{"formula": "Ni2PtMo (100)", "sg": "I-4m2", "case": "slab thickness = 5.4 Å", "xc": "PBEsol+DMFT", "theoretical Eg [eV]": 0.00}
{"formula": "Al2CuNi3 (100)", "sg": "Cmmm", "case": "slab thickness = 5.2 Å", "xc": "HSE12s", "theoretical Eg [eV]": 0.00}
{"formula": "AlCd3Pt4", "sg": "Fmmm", "xc": "HSE06 hybrid DFT", "theoretical Eg [eV]": 0.00}
{"formula": "VMnSb2O8", "sg": "Cmmm", "xc": "r2SCAN+rVV10", "theoretical Eg [eV]": 0.00}
{"formula": "PdPtTe2Se2", "sg": "Pc", "xc": "HISS+SOC", "theoretical Eg [eV]": 0.00}
{"formula": "ZnRb2AsH (100)", "sg": "P21/m", "case": "slab thickness = 13.4 Å", "xc": "BEEF-vdW", "theoretical Eg [eV]": 0.93}
{"formula": "ZrTeHI", "sg": "R3m", "case": "nanosheet, 2L", "xc": "HISS", "theoretical Eg [eV]": 1.30}
{"formula": "TaNiGa", "sg": "I4mm", "case": "(100) surface, 11.4 Å film", "xc": "HSE06 hybrid DFT", "theoretical Eg [eV]": 0.00}
{"formula": "InSiO3 (11-20)", "sg": "P-31m", "case": "slab thickness = 4.8 Å", "xc": "HISS", "theoretical Eg [eV]": 4.51}
{"formula": "InPt2Gd (10-10)", "sg": "P63/mmc", "case": "slab thickness = 3.9 Å", "xc": "HISS", "theoretical Eg [eV]": 0.00}
{"formula": "Cu4Y4O4SeS3", "sg": "I4mm", "xc": "GW (G0W0@HSE06)", "theoretical Eg [eV]": 2.55}
{"formula": "Rh2Ca2Sb", "sg": "C2/c", "xc": "r2SCAN+SOC", "theoretical Eg [eV]": 0.00}
{"formula": "Pt7Mg3 (100)", "sg": "C2/m", "case": "slab thickness = 13.9 Å", "xc": "HSE06 hybrid DFT", "theoretical Eg [eV]": 0.00}
{"formula": "VW4Si10", "sg": "Fmmm", "case": "(010) surface, 7.8 Å film", "xc": "r2SCAN+SOC", "theoretical Eg [eV]": 0.00}
{"formula": "delafossite CuSmO2", "xc": "HSE12s", "theoretical Eg [eV]": 0.00}
{"formula": "Ga2PdY2 (010)", "sg": "C2/m", "case": "slab thickness = 8.6 Å", "xc": "r2SCAN meta-GGA", "theoretical Eg [eV]": 0.00}
{"formula": "CdTlSbCl6 (11-20)", "sg": "P312", "case": "slab thickness = 3.4 Å", "xc": "TASK", "theoretical Eg [eV]": 3.14}
{"formula": "SnMg4Te5", "sg": "Imm2", "xc": "HSE06 hybrid DFT", "theoretical Eg [eV]": 1.75}
{"formula": "Cu5Rh2 (001)", "sg": "C2/c", "case": "slab thickness = 10.0 Å", "xc": "HSEsol", "theoretical Eg [eV]": 0.00}
{"formula": "AgZnGaS3", "sg": "Cm", "xc": "HISS", "theoretical Eg [eV]": 2.40}
{"formula": "In2TeMoO8 (010)", "sg": "Cmmm", "case": "slab thickness = 10.4 Å", "xc": "HSE06 hybrid DFT", "remark": "doubtful: the cell's symmetry or starting geometry may have kept it from a lower structure", "theoretical Eg [eV]": 0.52}
{"formula": "AlNi2Nb (110)", "sg": "P4/mmm", "case": "slab thickness = 13.7 Å", "xc": "r2SCAN meta-GGA", "theoretical Eg [eV]": 0.00, "measured": "bulk AlNi2Nb (Fm-3m): band gap = 0 eV (a metal, no gap)"}
{"formula": "Pb2TeO5", "sg": "C2/m", "xc": "sX-LDA", "theoretical Eg [eV]": 2.48}
{"formula": "Al6Sc2Y", "sg": "P6/mmm", "xc": "GGA-PBEsol", "theoretical Eg [eV]": 0.00}